We ran r²SCAN+D3(BJ) on monoclinic ZrPtS2Se2 in Pm and found that its maximum zone-centre vibrational frequency of the computational cell is 343.1 1/cm.
When tetragonal GeSe in I4/mmm (at a pressure of 2 GPa) is calculated with rVV10 (remark: without LO-TO splitting), the top zone-centre optical mode is 188 1/cm. Experimentally, GeSe (gamma, hexagonal layered, P63mc) at ambient pressure has a highest zone-centre phonon of 269 cm⁻¹ (Raman spectroscopy).
When monoclinic BaSr5SPo3Te2 in Cm is calculated with r2SCAN meta-GGA, the formation energy is -1.96 eV/atom.
We ran r2SCAN meta-GGA on orthorhombic ordered Sn0.4Si0.1Ge0.5 in Imm2 ((010) plane strained biaxially by -1%) and found that its theoretical band gap E_g is 0.00 eV.
We ran DFT (PBEsol) on tetragonal Zr2HfIn3 in P4/mmm and found that its bulk resistivity at room temperature is 15.6 uOhm cm.
When tetragonal ZrTe in P4/nmm is calculated with r²SCAN+D3(BJ)-ATM, the volume per atom is 25.4 Å³/atom. In the lab, ZrTe (P-6m2) shows a volume of 23.63 Å³/atom (diffraction).
When trigonal NaInGeF6 in P312 is calculated with PET-MAD-S 1.6 (machine-learned potential), the volume per atom is 17.1 Å³/atom.
We ran PET-OMAD-S (machine-learned potential) on triclinic Cs2Na2HfSe3S in P1 and found that its volume per atom is 36.9 Å³/atom.
We ran PET-OMAD-S (machine-learned potential) on tetragonal BaLuIn2 in P4/mmm and found that its elastic constant C11 is 39.11 GPa, its elastic constant C12 is 42.34 GPa, its elastic constant C13 is 36.31 GPa, its elastic constant C33 is 60.48 GPa and its elastic constant C44 is 31.63 GPa.
We ran r2SCAN meta-GGA on L12 NbRu3 ((111) plane strained biaxially by -1.6%) and found that its volume per atom is 14.2 Å³/atom.
When Pt2P3N in P21 (-4.5% uniaxial strain along [010]) is calculated with r2SCAN meta-GGA, the lowest zone-centre optic mode frequency (negative when imaginary) is 116.4 1/cm.
We ran r2SCAN meta-GGA on monoclinic K2ThAu2Te4 in C2/m and found that its formation energy is -1.02 eV/atom.